When hydrogen substituting for fluorine in K₃SeO₄F in I4/mcm (on 1 of 4 sublattice sites) is calculated with DD-RSH-CAM, the theoretical widest gap in the density of states around EF is 6.408 eV and the theoretical energy gap between occupied and unoccupied states is 6.408 eV.
When Sb substituting for O in Si2N2O in Cmc21 (25% Sb) is calculated with evGW0@r²SCAN, the theoretical widest gap in the density of states around EF is 2.313 eV and the theoretical energy gap between occupied and unoccupied states is 2.087 eV.
When a neutral Zn vacancy in Zn3Ga2Se6 in R3 (44-atom cell) is calculated with TASK, the theoretical widest gap in the density of states around EF is 1.287 eV and the theoretical energy gap between occupied and unoccupied states is 1.287 eV.
We ran r²SCAN+rVV10 on a neutral missing selenium atom (site 7 of 7) in ordered W₀.₂₅Mo₀.₇₅Se₁.₇₅Te₀.₂₅ in Pm (supercell size: 24 atoms) and found that its theoretical widest gap in the density of states around EF is 0.225 eV and its theoretical energy gap between occupied and unoccupied states is 0.225 eV.
We ran PBEsol on MgCd15Se8Te8 in P3m1 and found that its theoretical widest gap in the density of states around EF is 0.232 eV and its theoretical energy gap between occupied and unoccupied states is 0.232 eV.
We ran LDA on Zn₂TiO₄ (zinc orthotitanate) in P4₃22 and found that its theoretical widest gap in the density of states around EF is 2.239 eV and its theoretical energy gap between occupied and unoccupied states is 2.239 eV. Measurements on Zn2TiO4 (cubic inverse spinel, Fd-3m) find an optical gap of 3.56 eV (direct Tauc plot, phase assigned within multiphase powder, diffuse reflectance Tauc plot).
We ran HSE06 on chalcopyrite zinc tin phosphide and found that its theoretical widest gap in the density of states around EF is 1.726 eV and its theoretical energy gap between occupied and unoccupied states is 1.726 eV. As measured, it has a band gap of 1.64 eV (chalcopyrite, photoelectrochemical measurement).
When a neutral missing selenium atom in ZrSSe in P6₃mc (supercell size: 24 atoms) is calculated with HSE06+D3(BJ) (remark: doubtful: a hybrid seldom loses a moment, so this one has probably kept a false state from its start), the theoretical widest gap in the density of states around EF is 1.015 eV, the theoretical energy gap between occupied and unoccupied states is 0.071 eV, the net spin magnetic moment per cell is 0.000 Bohr magnetons and the maximum local spin moment is 0.002 Bohr magnetons. In experiments on undoped ZrSSe (alloy, P-3m1), the band gap is 1.32 eV (optical absorption).
When indium substituting for mercury in MgHg₂S₃ in Imm2 (on 1 of 10 sublattice sites) is calculated with HSE06, the theoretical widest gap in the density of states around EF is 1.438 eV and the theoretical energy gap between occupied and unoccupied states is 0.000 eV.
When S substituting for Se (site 7 of 8) in HfZrSn2Se8 in P3m1 (1 in 32) is calculated with rVV10, the theoretical widest gap in the density of states around EF is 0.261 eV and the theoretical energy gap between occupied and unoccupied states is 0.261 eV.
We ran DD-RSH-CAM on a neutral native chlorine interstitial in RbLiPbCl₆ in P312 (supercell size: 27 atoms) and found that its theoretical widest gap in the density of states around EF is 2.796 eV, its theoretical energy gap between occupied and unoccupied states is 2.408 eV, its net spin magnetic moment per cell is 1 Bohr magnetons and its maximum local spin moment is 0.264 Bohr magnetons.
We ran HISS on a neutral lead antisite on the tin site (next to 6 S) in Pb₃SnS₃Se in Cm (supercell size: 48 atoms) and found that its theoretical widest gap in the density of states around EF is 0.478 eV and its theoretical energy gap between occupied and unoccupied states is 0.478 eV.
We ran HSE06+D3(BJ) on chlorine substituting for selenium (site 3 of 4) in ordered SnS₁.₂Se₀.₈ in Cm (on 1 of 8 sublattice sites) and found that its theoretical widest gap in the density of states around EF is 1.399 eV and its theoretical energy gap between occupied and unoccupied states is 0.000 eV. Experimentally, undoped SnS1.2Se0.8 (alloy, P-3m1) has a band gap of 1.71 eV (300 K, piezoreflectance).
When CaB2S4 in Cc is calculated with HSE06, the theoretical widest gap in the density of states around EF is 3.571 eV and the theoretical energy gap between occupied and unoccupied states is 3.571 eV.
We ran MGGAC on germanium substituting for gallium (site 2 of 2) in ordered Ga₀.₅Al₀.₅Sb in R3m (on 1 of 8 sublattice sites) and found that its theoretical widest gap in the density of states around EF is 0.739 eV and its theoretical energy gap between occupied and unoccupied states is 0.000 eV.
We ran LDA on germanium substituting for phosphorus (site 2 of 2) in Al₇P₄As₃ in R3 (on 1 of 12 sublattice sites) and found that its theoretical widest gap in the density of states around EF is 1.141 eV and its theoretical energy gap between occupied and unoccupied states is 0.000 eV.
We ran MS0 on B substituting for Al in chalcopyrite AgAlS2 in I-42d (1 in 10) and found that its theoretical widest gap in the density of states around EF is 2.545 eV and its theoretical energy gap between occupied and unoccupied states is 2.545 eV. When undoped AgAlS2 (chalcopyrite, I-42d) is measured, the band gap is 3.13 eV.
When molybdenum substituting for rhenium in Li₅ReN₄ in Pmmn (on 1 of 4 sublattice sites) is calculated with GW (G0W0 from r²SCAN), the theoretical widest gap in the density of states around EF is 3.153 eV and the theoretical energy gap between occupied and unoccupied states is 1.300 eV.
We ran r²SCAN on a neutral missing fluorine atom (site 2 of 6) in Ag₃SbF₁₂ in P1̄ (supercell size: 32 atoms) and found that its theoretical widest gap in the density of states around EF is 1.487 eV and its theoretical energy gap between occupied and unoccupied states is 0.127 eV.
We ran r²SCAN on AuSi₇C₈ in P1 (pair arrangement: intermediate) and found that its theoretical widest gap in the density of states around EF is 1.895 eV and its theoretical energy gap between occupied and unoccupied states is 0.000 eV.
We ran HSE06 on ordered Cs₀.₅Rb₀.₅TlI₂ in P2/m and found that its theoretical widest gap in the density of states around EF is 3.755 eV and its theoretical energy gap between occupied and unoccupied states is 3.755 eV.
When a neutral tin antisite on the hafnium site (site 2 of 2) in Hf₂TiSnS₈ in P3m1 (supercell size: 36 atoms) is calculated with AK13, the theoretical widest gap in the density of states around EF is 0.956 eV and the theoretical energy gap between occupied and unoccupied states is 0.956 eV.
We ran HSE06 on rhodium substituting for cobalt in ThCoSb in F4̄3m (on 1 of 8 sublattice sites) and found that its theoretical widest gap in the density of states around EF is 1.114 eV and its theoretical energy gap between occupied and unoccupied states is 1.114 eV.
When Cs2HgF4 in I4/mmm is calculated with GLLB-SC, the theoretical widest gap in the density of states around EF is 4.430 eV and the theoretical energy gap between occupied and unoccupied states is 4.430 eV.